Simulation summary

## Mg2RhAl3 (space group R-3m)
vdW-DF3-opt2 results
volume: 16.7 A^3/atom

## trigonal HgCd3S2Te2 (space group P3m1, No. 156)
MACE-MPA-0 (machine-learned potential) results
formation energy per atom: -0.43 eV per atom

## Ga4Al2N4SbP (space group Cm), +3% biaxial strain in the (100) plane
HSE06 results
volume: 15.3 A^3/atom

## wurtzite cadmium selenide (space group P63mc, No. 186), at 4 GPa
r2SCAN results
cell length a: 4.246 Å
unit-cell edge length c: 6.939 Å
D_calc: 5.868 g/cc
mean NN distance: 2.600 Å
shortest center-to-vertex distance in the Cd coordination polyhedron: 2.600 Å
d_max from Cd to its first coordination shell: 2.603 Å
measured: CdSe (hexagonal 6mm, P63mc) at ambient pressure: density = 5684 kg/m³, or 5.684 g/cm³; CdSe (hexagonal, point group 6mm, P63mc) at ambient pressure: a = 4.3 Å (single crystal)

## trigonal GaAl3B2Sb6 (space group P3m1, No. 156)
PBEsol results
formation energy per atom: 0.20 eV per atom

## trigonal Bi4P2Se3 (space group P-3m1, No. 164)
r2SCAN+D4 results
volume: 27.2 A^3/atom

## orthorhombic Cs2PdTe2 (space group Immm, No. 71)
PBEsol results
conduction-band effective mass: 0.62 m_0

## CaAgPO4 (space group I-4)
MACE-MPA-0 (machine-learned potential) results
volume: 17.3 A^3/atom

## alpha-vanadium pentoxide (space group Pmmn, No. 59), +1.5% (100) biaxial strain
r2SCAN results
computed direct gap Eg,dir: 2.546 eV
measured: unstrained V2O5 (Pmmn): smallest direct gap = 2.3 eV (powder, diffuse reflectance)

## orthorhombic BSeCl (space group Amm2, No. 38)
PET-OMAD-S+D3(BJ) (machine-learned potential) results
remark: doubtful: it relaxed to a cell whose proportions differ from the given one's by over 8%
minimum optical phonon frequency ω_min at the Γ point (imaginary modes negative): 71.02 1/cm

## zinc-blende MgSe (space group F-43m)
MACE-MPA-0 (machine-learned potential) results
energy difference ΔE with respect to the wurtzite phase: 1.82 meV atom⁻¹

## trigonal ZrWS2Te2 (space group P3m1, No. 156)
HSE06 results
remark: doubtful: it includes the strain energy of another functional's geometry
formation energy per atom: -0.75 eV per atom

## Ti4WPd3 (space group P4/mmm)
LDA results
N(E) within ~0.2 eV of EF: 1.241 states/eV per atom

## hexagonal Hf4InB2P (space group P-6m2, No. 187)
PBEsol results
N(E) within ~0.2 eV of EF: 0.507 states/eV per atom
modulus of rigidity (Hill average): 68.66 GPa
Hill Young's modulus EH: 174.6 GPa
C11: 194.9 GPa
C12: 98.40 GPa
C13: 77.78 GPa

## monoclinic Ga2BNP2 (space group Cm, No. 8)
PBEsol results
vt (polycrystal): 4.394 km s⁻¹
Debye temperature from elastic constants: 600.7 K

## InGeS3 (space group C2/m)
r2SCAN+D3(BJ) results
remark: without LO-TO splitting
highest-frequency Γ mode without LO–TO splitting: 426 1/cm

## monoclinic PbSnSSe (space group P2/m, No. 10)
GAM results
formation energy per atom: -0.36 eV per atom

## monoclinic Li2Zn2AsP (space group Cm, No. 8)
MACE-MPA-0+D3(BJ) (machine-learned potential) results
vt (polycrystal): 2.662 km s⁻¹
Debye temperature from elastic constants: 356.0 K

## orthorhombic Sr2HfS4 (space group Pbam, No. 55)
PET-OMAD-S (machine-learned potential) results
bulk modulus: 57 GPa

## orthorhombic NbSi (space group Pnma, No. 62)
TPSS results
volume: 15.3 A^3/atom

## MnAs4 (space group P-1)
HSE06 results
computed band gap: 1.18 eV

## trigonal HfTiGe2C4 (space group P3m1, No. 156)
HSE06 results
C33: 344.5 GPa
C44: 27.67 GPa
polycrystalline Poisson's ratio ν (Hill average): 0.335

## GaAl6As7 (space group I-4m2)
PET-OMat-S (machine-learned potential) results
formation energy per atom: -0.46 eV per atom

## hexagonal MgZnO2 (space group P-6m2, No. 187), uniaxially strained by +2.4% along [1-100]
PET-MAD-S 1.6 (machine-learned potential) results
strain energy Es: 1.883 meV atom⁻¹
uniaxial tensile stress (negative in compression): 2.446 GPa

## W2CrS4Se2 (space group P3m1)
optB88-vdW results
conduction-band effective mass: 1.51 m_0

## Zn3CoN (space group P4/mmm), -2% uniaxial strain along [001]
r2SCAN results
N(E) within ~0.2 eV of EF: 0.257 states/eV per atom
spin polarization near the Fermi level: -7.89 %
maximum spin magnetic moment on a single atom: 0.857 Bohr magnetons
strain energy Es: 4.587 meV atom⁻¹
uniaxial tensile stress (negative in compression): -6.021 GPa

## monoclinic VMoSi4 (space group C2/m, No. 12), using the TaMoSi4 cell parameters
r2SCAN+D3(BJ)-ATM results
N(E) within ~0.2 eV of EF: 0.357 states/eV per atom

## tetragonal Zr4AuGe (space group I422, No. 97)
r2SCAN results
D_calc: 8.489 g/cc
mean NN distance: 2.849 Å
cell length a: 6.681 Å
unit-cell edge length c: 5.561 Å
average Au-site bond length (10 nearest neighbors): 2.863 Å

## hexagonal Hf4AgN2S (space group P-6m2, No. 187)
BEEF-vdW results
computed band gap: 0.00 eV

## Cd3Zn4Te7 (space group R3m)
GW (G₀W₀@r2SCAN) results
computed direct gap Eg,dir: 1.868 eV

## AgCuZnSiTe2Se2 (space group P1)
rev-vdW-DF2 results
remark: doubtful: it includes the strain energy of another functional's geometry
ΔE_mix vs. I-4 AgCuZnSiSe4 and I-4 AgCuZnSiTe4: 9.665 meV atom⁻¹

## tetragonal LiAu2SbS4 (space group I-4, No. 82), using the LiAg2SbS4 cell parameters
HSE06 results
computed direct gap Eg,dir: 0.908 eV